monoclinic Bi2NaLiS4 (P2/m) / DFT-PBEsol / density 5.386 g/cm³ / mean distance to the nearest neighbour 2.797 Å / lattice constant a 6.874 Å / lattice constant b 3.978 Å / lattice constant c 6.889 Å / β of the conventional cell 109.5 °
orthorhombic In2Au (Pnma), under biaxial strain of -1% in the (010) plane / SOGGA11 / calculated band gap 0.00 eV; vs expt.: unstrained In2Au (Fm-3m): band gap 0 eV (a metal, no gap)